[DFT-PBEsol] orthorhombic PtSi: enthalpy of formation = -0.73 eV atom⁻¹ [experiment: formation enthalpy -120 kJ/mol (298.15 K)]
[DFT (LDA)] VTi₅N₆ (C2/m, monoclinic), (100) face, slab thickness = 12.6 Å: electronic density of states near the Fermi level (within about 0.2 eV) = 0.443 states/eV per atom
[DFT-PBE] ordered InP₀.₅Sb₀.₅ (R3m, rhombohedral), (11-20) face, slab thickness = 8.8 Å: ionization potential (IP) = 4.84 eV
[DFT-PBEsol] ordered Mg₀.₂Cd₀.₈Se₀.₄Te₀.₆ (I-4m2, tetragonal), (100) face, slab thickness = 9.0 Å: surface energy σ = 0.31 J/m^2
[DFT-PBE] K₂SbNbO₆ (P4/mmm, tetragonal), W incorporated on the Nb sublattice (WNb), 1 in every 4 substituted (remark: doubtful: it includes the strain energy of another functional's geometry): substitution energy E_sub = 1.52 eV
[PET-OMAD-S (machine-learned potential)] ordered TaAs₀.₅P₀.₅ (Imm2, orthorhombic), (010) face, slab thickness = 3.4 Å: surface energy σ = 2.08 J/m^2
[DFT-PBE] HfNbCN (P4/mmm): enthalpy of formation = -1.13 eV atom⁻¹
[DFT (LDA)] AuCoFe₂ (Pmmm, orthorhombic), (110) face, slab thickness = 4.3 Å: electronic density of states near the Fermi level (within about 0.2 eV) = 1.163 states/eV per atom, maximum atom-resolved spin moment = 2.777 μ_B
[DFT-PBEsol] SnSi₅C₆ (Pm, monoclinic): lattice parameter a = 5.481 Å, lattice parameter b = 3.158 Å, lattice parameter c = 7.752 Å
[PBE+D3(BJ)] W4S3Se5 (P3m1), neutral W vacancy (site 1 of 4), 36-atom cell (remark: doubtful): net μ_spin per cell = 0.362 μ_B, maximum atom-resolved spin moment = 0.032 μ_B
[PW91] ScAlN2 (P4/mmm) (remark: doubtful: it includes the strain energy of another functional's geometry): enthalpy of formation = -1.43 eV atom⁻¹
[MACE-MPA-0 (machine-learned potential)] ordered HfGe₀.₅Si₀.₅Te (P-4m2, tetragonal), neutral interstitial O (Oᵢ), 24-atom host supercell, chemical potentials taken from the elemental phases: formation enthalpy = -2.58 eV
[DFT-PBE] ordered HfVGe₀.₅Si₀.₅ (P4mm, tetragonal): electronic density of states near the Fermi level (within about 0.4 eV) = 0.483 states/eV per atom
[vdW-DF-cx] Zn3In2S6 (P3m1), Li substituting for Zn (site 3 of 3), 1 in 9 (remark: doubtful: it includes the strain energy of another functional's geometry): substitution energy E_sub = -1.02 eV
[DFT (LDA)] CrInO₂Cl₂ (Pmm2, orthorhombic), Zn incorporated on the Cr sublattice (ZnCr), 1 in every 4 substituted (remark: doubtful: it includes the strain energy of another functional's geometry): substitution energy E_sub = 0.91 eV
[SevenNet-l3i5 (machine-learned potential)] PtTe (R-3m, rhombohedral), nanosheet, 1-layer slab (remark: doubtful: it includes the strain energy of another functional's geometry): enthalpy of formation = -0.35 eV atom⁻¹
[DFT (LDA)] cubic PbCsCl₃ (Pm-3m, cubic): calculated energy band gap = 1.82 eV
[DFT-PBE] Ta₃ZrSi₂Ge₂ (Fmmm, orthorhombic): electronic density of states near the Fermi level (within about 0.4 eV) = 0.446 states/eV per atom
[DFT-PBEsol] PtSb₂ (P-3m1, trigonal), (11-20) face, slab thickness = 9.8 Å: surface energy σ = 0.93 J/m^2
[DFT-PBE] Ga2AlAs3 (P3m1), (11-20) surface, 4.1 Å film: surface energy σ = 0.48 J/m^2
[DFT-PBEsol] Ce (Fm-3m, cubic), neutral single vacancy (VCe), periodic cell with 27 atoms: mean radial shift ⟨Δr⟩ of the defect's first neighbours (negative if inward) = -0.093 Å, maximum change in position of a host atom = 0.093 Å
[SevenNet-0 (machine-learned potential)] Ga3Al2N5 (Cm), neutral N vacancy (site 3 of 5), 30-atom cell, from the pure elements: formation enthalpy = 4.55 eV
[DFT-PBE] Pd2BiSb (P-6m2), neutral Sb vacancy, 32-atom cell: mean radial shift ⟨Δr⟩ of the defect's first neighbours (negative if inward) = 0.146 Å, maximum change in position of a host atom = 0.173 Å
[PET-OMat-S (machine-learned potential)] PdAuSn8 (C222): wavenumber of the lowest-lying optical phonon at the Brillouin zone centre (negative if imaginary) = 33.50 cm^-1
[LDA (VWN)] AgIn (P-6m2): electronic density of states near the Fermi level (within about 0.4 eV) = 0.324 states/eV per atom
[DFT-PBEsol] γ-BeLi₂SiO₄: lattice parameter a = 6.857 Å, lattice parameter b = 6.918 Å, lattice parameter c = 6.107 Å
[DFT (LDA)] TlNi₂S₂ (I4/mmm, tetragonal): electronic density of states near the Fermi level (within about 0.4 eV) = 0.930 states/eV per atom
[PBE+D3(BJ)] Hg2AsI (R3m): lattice parameter a = 4.525 Å, lattice parameter c = 22.89 Å, calculated density = 7.401 g/cm3, ⟨dNN⟩ = 2.692 Å, average interlayer spacing = 7.630 Å
[DFT-PBE] Ta2Si (I4/mcm), (101) surface, 5.9 Å film: calculated energy band gap = 0.00 eV [experiment: bulk Ta2Si (I4/mcm): band gap 0 eV (metallic, no gap)]
[PBE+D3(BJ)] WTe2 (Pmn21), sheet, 3 layers: ⟨dNN⟩ = 2.742 Å, thickness between the outermost atoms = 17.85 Å, average interlayer spacing = 6.839 Å
[DFT-PBEsol] FeMnCa₂Si₂ (P-4m2, tetragonal): electronic density of states near the Fermi level (within about 0.4 eV) = 0.702 states/eV per atom, spin polarization around the Fermi energy = -21.27 %, maximum atom-resolved spin moment = 2.067 μ_B
[DFT-PBE] LaLuO3 (Pnma), (001) surface, 11.6 Å film: ionization potential (IP) = 5.00 eV